Calculated properties

Compound, Space group, Case, Method, Result, experiment
CoCu3, I4/mmm, -, MACE-MPA-0 (machine-learned potential), energy of formation 0.17 eV per atom, -
Si2C3, Imm2, at p = 3 GPa, GFN1-xTB (tight binding), density of states within about 0.2 eV of the Fermi level 0.195 states/eV per atom, -
Hf5C4O, Immm, -, HISS, theoretical band gap 0.00 eV, -
C4H10F4GeS2, P21/c, -, r²SCAN+D3(BJ), volume 9.9 Å³ per atom, "volume = 10.28 Å³/atom (120 K, diffraction)"
InVHf2, P4/mmm, "biaxial ε∥ = +1%, (001) plane", r2SCAN, "density of states within about 0.2 eV of the Fermi level 1.009 states/eV per atom; mean Fermi velocity 2.920 10⁵ m/s; energy relative to the unstrained cell 1.646 meV/atom; mean in-plane stress, positive in tension 1.317 GPa", -
HgB2C8N8, P-3m1, at p = 0.5 GPa, rev-vdW-DF2, theoretical smallest direct gap 4.390 eV, -
Co4Fe3Si, I4/mmm, -, r2SCAN, volume 11.2 Å³ per atom, -
LiTiCoSn, F-43m, on the lattice of LiTiRhSn, PBEsol, largest spin moment on one atom 0.000 μB; Poisson's ratio (Hill average) 0.244; longitudinal speed of sound in a polycrystal 4.941 km/s; transverse speed of sound in a polycrystal 2.874 km/s; elastic Debye temperature 384.6 K, -